First-principles data

r2SCAN+SOC run on CaZrIr2 [P4/mmm] finished: volume = 19 Å³ per atom
DFT (LDA) run on GeSi7 [Pmm2] finished: volume = 20 Å³ per atom
AM05 run on Ti2Ni [I4/mmm] finished: volume = 14 Å³ per atom [experiment: Ti2Ni (Fd-3m): volume 14.94 Å³/atom (diffraction)]
DFT (LDA) run on Cu2GaMn [Fm-3m] finished: volume = 12 Å³ per atom
DFT-r2SCAN run on hexagonal GaP finished: volume = 20 Å³ per atom [experiment: GaP (F-43m): volume 20.24 Å³/atom (diffraction)]
PET-OMat-S+D3(BJ) (machine-learned potential) run on N2ScY [Pmmn] finished: volume = 13 Å³ per atom
DFT-PBEsol run on Pt2Ta5Ti [P-4m2] finished: volume = 17 Å³ per atom
DFT (LDA) run on MoPd5 [P-62m] finished: volume = 14 Å³ per atom
DFT-HSE06 run on BaBrSe [Immm] finished: volume = 37 Å³ per atom
DFT-PBEsol run on BiBr4HgSnTl [Cm] (remark: doubtful: it relaxed to a cell whose proportions differ from the given one's by over 8%) finished: volume = 35 Å³ per atom
vdW-DF2 run on CaGeBr4 [C2/m] finished: volume = 34 Å³ per atom
DFT-PBEsol run on Co2MnZn4 [R-3m] (remark: doubtful: the cells may differ in a second way, such as a distortion that only some of them made, so their differences needn't come from the stated change) finished: volume = 12 Å³ per atom
DFT-HSE06 run on La2CrMoO8 [C2] (remark: doubtful) finished: volume = 14 Å³ per atom
PET-OMat-S (machine-learned potential) run on Al4PSb3 [P3m1] finished: volume = 28 Å³ per atom
PET-MAD-S 1.6+D3(BJ) (machine-learned potential) run on Al6AsP3Sb2 [P1] finished: volume = 23 Å³ per atom
PET-OMAD-S (machine-learned potential) run on Cd2ZnSe3 [Cm] finished: volume = 26 Å³ per atom
DFT-r2SCAN run on AlC2F4Lu3 [Cm] (remark: doubtful: two programs disagree under PBEsol) finished: volume = 13 Å³ per atom
DFT-PBEsol run on HNaSeZn [R-3m], -1.5% biaxial strain in the (11-20) plane finished: volume = 18 Å³ per atom
CHGNet 0.3.0 (machine-learned potential) run on AlAsO4 [I-4] finished: volume = 17 Å³ per atom [experiment: AlAsO4 (P3121): volume 13.68 Å³/atom (diffraction)]
DFT (LDA) run on Cd2MgSe5Zn2 [I-4m2] finished: volume = 25 Å³ per atom
PET-OMat-S (machine-learned potential) run on Pt2GeSi [Pmn21] finished: volume = 16 Å³ per atom
r2SCAN+rVV10 run on Ba2O6RuTa [Fm-3m] finished: volume = 13 Å³ per atom
DFT-PBEsol run on Li4RaSb2 [R-3m] finished: volume = 25 Å³ per atom
TM run on Pd2YZn [P4/mmm] finished: volume = 17 Å³ per atom